| compound | symmetry | system | method | remark | result | experiment |
|---|---|---|---|---|---|---|
| Sr$_{3}$SnO$_{4}$ | Amm2, orthorhombic | - | DFT-PBEsol | - | V/N 16.7 A^3/atom | - |
| ScInSSe | R3m, rhombohedral | - | WC | doubtful: it includes the strain energy of another functional's geometry | formation energy per atom -1.27 eV per atom | - |
| L12 Mn$_{3}$Ge | Pm-3m, cubic | (001) in-plane biaxial strain of +2%, no out-of-plane cell relaxation | PBEsol+SOC | - | density of states N(E) averaged over approximately E$_{F}$ ± 0.2 eV 1.248 states/eV per atom; maximum local spin moment 2.451 Bohr magnetons; maximum absolute site-resolved orbital moment m$_{orb}$ 0.015 Bohr magnetons | unstrained Mn3Ge (Pm-3m): ordered moment 0.87 μB (powder, for Mn, saturation magnetisation per Mn) |
| Mg2Al2Se5 | P-3m1 | - | HSE06+D3 | - | unit cell dimension a 3.861 Å; c-axis lattice parameter 16.14 Å; volumetric mass density 3.964 g/cm3; average nearest-neighbor distance ⟨d$_{NN}$⟩ 2.451 Å | a = 3.88 Å |
| MgLa2SiO6 | I4/m | - | SevenNet-0 (machine-learned potential) | - | formation energy per atom -3.17 eV per atom | - |
| rhombohedral In4S2SeTe | R3m | - | PET-MAD-S 1.6+D3(BJ) (machine-learned potential) | - | lowest ω$_{opt}$(Γ) (< 0 if imaginary) 19.29 cm-1 | - |
| Ag2CdGeS2Se2 | Fmm2 | - | SevenNet-l3i5 (machine-learned potential) | without LO-TO splitting | highest optical phonon frequency at Γ 320 cm-1 | - |
| Li3Te2 | P-3m1 | - | r2SCAN+D4 | - | density of states N(E) averaged over approximately E$_{F}$ ± 0.2 eV 0.590 states/eV per atom | - |